| formula | space group | system | method | remark | result | experiment |
|---|---|---|---|---|---|---|
| barium titanium selenide Ba2TiSe4 | - | (100) thin film, film thickness ~7 Å, plane indexed on the ordered lattice, Te replacing the outermost Se atoms | PBEsol | doubtful: the smearing may have much effect on the result | largest on-site spin moment 0.153 Bohr magnetons | - |
| copper chromium tin sulfide Cu2CrSnS4 | No. 111 | - | PBEsol | - | calculated bandgap 0.00 eV | - |
| lanthanum osmium boride LaOs2B2 | No. 70 | - | r²SCAN | - | lattice parameter a 6.581 angstrom; cell parameter along the b axis 9.182 angstrom; unit-cell parameter c 10.18 angstrom | - |
| Cu2SiTe4 | No. 121 | - | WC | - | mean density of states in a window of roughly ±0.4 eV centred on E_F 0.562 states/eV per atom | - |
| zirconium gallium nitride Zr10Ga6N | No. 162 | (10-11) surface, t_film = 8.7 Å | PBEsol | - | work function 3.54 eV | - |
| Y-Pd-Bi compound Y3Pd12Bi | No. 123 | neutral native Y interstitial (Y_{i}), 32-atom supercell, referenced to the pure elements | AM05 | doubtful: it includes the strain energy of another functional's geometry | energy of formation 4.04 eV | - |
| HfZrCTe | No. 164 | (11-20) surface, t_film = 7.0 Å | HSE06 | - | mean density of states in a window of roughly ±0.2 eV centred on E_F 0.430 states/eV per atom | - |
| Sc-Ag-Sn compound ScAgSn | No. 187 | (11-20) surface, t_film = 11.7 Å | r²SCAN | - | average nearest-neighbor distance ⟨d_NN⟩ 2.865 angstrom; separation of the film's two opposite outermost atomic planes 9.710 angstrom; shortest nearest-neighbor distance 2.684 angstrom | - |
| calcium lead bromide Ca2PbBr6 | - | S replacing Br (S_{Br}) (next to 1 Ca and 2 Pb) in a sheet, 1 out of 18 | HSE06 | - | calculated maximum gap around the Fermi energy 3.250 eV; calculated energy of the lowest unoccupied state relative to the highest occupied state 0.725 eV; total magnetic moment per cell 1 Bohr magnetons; largest on-site spin moment 0.477 Bohr magnetons | - |
| La-V-Sn compound LaV6Sn6 | No. 191 | - | SevenNet-l3i5 (machine-learned potential) | - | cell volume per atom 19.1 A^3/atom | - |
| hafnium platinum germanide HfPtGe | No. 62 | - | r²SCAN | - | lattice parameter a 6.626 angstrom; cell parameter along the b axis 3.955 angstrom; unit-cell parameter c 7.660 angstrom | a = 6.607, b = 3.954, c = 7.625 Å (powder XRD, on the paper's own axes) |
| iron germanide Fe5Ge3 | No. 193 | - | PBEsol+DMFT | - | maximum long-time d-shell magnetic moment in the paramagnetic phase 1.796 Bohr magnetons; largest instantaneous d-electron local moment 2.344 Bohr magnetons | - |
| NaBH3 | No. 2 | - | PET-OMAD-S (machine-learned potential) | - | cell volume per atom 9.4 A^3/atom | - |
| Fe-Ni compound FeNi2 | No. 139 | (110) surface, t_film = 5.2 Å | PBEsol | - | net magnetic moment μ 1.41 μB/atom | - |
| LuNi | Pnma | (010) surface, 8.0 Å film | SOGGA | - | work function 3.66 eV | - |
| NiAgS4 | P2/c | neutral S-on-Ni antisite, 24-atom cell, from the pure elements | BEEF-vdW | doubtful: it includes the strain energy of another functional's geometry | energy of formation 1.77 eV | - |
| lanthanum copper gold arsenide La2Cu3AuAs4 | No. 21 | P replacing As (P_{As}) (site 3 of 3), 1 out of 12 | PBEsol | - | lattice parameter a 6.171 angstrom; cell parameter along the b axis 6.209 angstrom; unit-cell parameter c 9.659 angstrom; mean dopant–neighbour distance over the 5 closest atoms 2.424 angstrom; relative change in mean atomic volume -0.771 % | - |
| magnesium zinc selenide MgZnSe2 | No. 26 | (010) surface, t_film = 14.2 Å | HSEsol | doubtful: it includes the strain energy of another functional's geometry | specific surface energy 0.48 J/m^2 | - |
| ilmenite ZnSnO3 | - | (10-11) surface, t_film = 4.4 Å | r2SCAN+D3(BJ)-ATM | - | valence band maximum below the vacuum level 6.99 eV | - |
| hafnium titanium carbide Hf2Ti6C5 | No. 8 | neutral Hf vacancy (V_{Hf}) (3-fold site), 26 atoms per supercell | r²SCAN | - | mean density of states in a window of roughly ±0.4 eV centred on E_F 0.543 states/eV per atom | - |
| Ta-Nb-Mo compound TaNb2Mo3 | No. 38 | (110) surface, t_film = 7.8 Å | HSE12s | doubtful: it includes the strain energy of another functional's geometry | specific surface energy 3.17 J/m^2 | - |
| molybdenum vanadium selenide Mo2VSe6 | No. 8 | two-dimensional crystal, 2 ML | LDA | - | calculated bandgap 0.00 eV | - |
| HgAl2SeTe3 | No. 1 | Sb replacing Se (Sb_{Se}), 1 out of 5 | r2SCAN+rVV10 | - | calculated maximum gap around the Fermi energy 0.662 eV; calculated energy of the lowest unoccupied state relative to the highest occupied state 0.662 eV | - |
| rhodium zinc antimonide Rh4Zn3Sb | No. 139 | (100) surface, t_film = 4.3 Å | r2SCAN+D3(BJ) | - | specific surface energy 2.01 J/m^2 | - |